r²SCAN gives Si₃As₄ (space group No. 215) a mean atomic volume of 21.6 Å³ per atom.
GGA-PBE gives scheelite-type calcium selenate a mean atomic volume of 13.0 Å³ per atom.
PET-OMAD-S (machine-learned potential) gives Cs4SnGeCl12 (space group R-3m) a mean atomic volume of 30.2 Å³ per atom.
In the lab, As2Te3 (C2/m) shows a volume of 28.47 Å³/atom (diffraction). PET-OMat-S+D3(BJ) (machine-learned potential) predicts that diarsenic tritelluride (space group No. 12) has a mean atomic volume of 27.6 Å³ per atom.